Computed values

compound	space group	measured	functional	remark	result
orthorhombic La3P2S(103) surface	Immm	-	r²SCAN+rVV10	-	surface energy per unit area 0.8 J m⁻²
monoclinic Bi4Al7CrO18	P2	-	Meep, on r²SCAN with the gap of HSE06	-	wire-grid extinction ratio (ER) at λ = 248 nm 0.8 dB; transmission of the wire grid at 248 nm 97 %
tetragonal Mg2CdZnSe4	I-42m	-	r²SCAN+rVV10	-	mass per unit volume 4.39 g cm⁻³; energy relative to the most stable decomposition products 20 meV per atom; atomisation energy per atom 3.29 eV atom⁻¹
zincospiroffite (Zn2Te3O8)	-	-	r2SCAN	-	r2SCAN electronic dielectric constant 4.06
orthorhombic MgTi2O5	Cmcm	linear thermal expansion coefficient = 15.64 10⁻⁶/K (pseudobrookite, along c, 298 to 873 K, in situ neutron powder diffraction)	a learned potential, quasi-harmonic to first order, on a structure that the potential relaxed and DFT didn't	-	coefficient of linear thermal expansion parallel to c at 300 K (machine learning force field) 10.1 ppm/°C
monoclinic BiNi2BP2O10	P21/m	-	r²SCAN+U	-	calculated electronic band gap 4.1 eV
Ti2VO4	C2/c	-	r²SCAN+U	-	average volume per atom 11 A^3/atom
tetragonal Ag2CdSiTe4	I-42m	-	r²SCAN with independent particles and HSE06's gap, where absorption reaches 1 per μm	-	absorption onset (α = 1 μm⁻¹) 1.33 eV
rhombohedral Cd4ZnSe5	R3m	-	phonons at Γ and the response to a field (r²SCAN+rVV10)	-	static dielectric constant used in AMSET 10.0; effective polar-optical-phonon (POP) energy 26 meV
monoclinic Hf4CO	P21/c	-	r²SCAN, for the best-conducting or the mean polarisation	above a zero of ε1 at 2.02 eV that is too damped to count	lowest plasmon energy ħω_p (highest-conductivity or averaged polarization) 17.08 eV
monoclinic Sb4Te3Se3(20-1) surface	Cm	-	r²SCAN+rVV10	-	surface energy per unit area 0.3 J m⁻²
orthorhombic HfBi	Cmcm	-	vdW-DF3-opt2	-	mass per unit volume 13.20 g cm⁻³; energy relative to the most stable decomposition products -4 meV per atom; density of states at the Fermi energy 0.52 per eV per atom
Sc5SeS4	R-3m	-	r2SCAN	-	r2SCAN resistivity of a square wire of width 8 nm at 300 K 54.1 μΩ cm
orthorhombic YSc2S4	Cmcm	-	r2SCAN	-	average volume per atom 20 A^3/atom
monoclinic Sr5MoN5	C2/m	-	r²SCAN+rVV10	-	mass per unit volume 4.10 g cm⁻³; energy relative to the most stable decomposition products 26 meV per atom; atomisation energy per atom 4.63 eV atom⁻¹
Ba2Ga3Sn	P3m1	-	r2SCAN	-	formation energy per atom -0.6 eV atom⁻¹
hexagonal Hf5Si3N	P63/mcm	-	r2SCAN	-	ratio of the second-largest to the largest principal plasma energy 0.67; solar absorption efficiency of a flat surface 49 %; visible light transmission (VLT) at 10 nm film thickness 25 %; plasmonic FOM (−Re ε/Im ε) at 633 nm 0.00; reflectivity R(λ = 633 nm) 47 %; reflectance contrast between polarisations at 633 nm 4 points
tetragonal AgZn2InS4	I-42m	-	HSE06, of the electrons alone, at long wavelengths	-	optical anisotropy Δn 0.019; index of refraction 2.344
orthorhombic Cd3ZnO4	Pmn21	Cd3ZnO4 (alloy, Fm-3m): optical gap = 2.8 eV	HSE06	-	calculated electronic band gap 1.3 eV
hexagonal Ba3Al3Si2	P63/mmc	-	r2SCAN	-	formation energy per atom -0.4 eV atom⁻¹
hexagonal RbSr(CO3)F	P-6m2	-	r2SCAN	-	total magnetic moment per atom 0.0 μB per atom
orthorhombic TiGe7O16	Immm	-	HSE06	without LO-TO splitting	highest optical phonon frequency at Γ 870 1/cm
orthorhombic Y2GaAs	Cmcm	-	r2SCAN	-	average volume per atom 25 A^3/atom
orthorhombic Li2Si2O5	Ccc2	-	HSE06	without LO-TO splitting	highest optical phonon frequency at Γ 1180 1/cm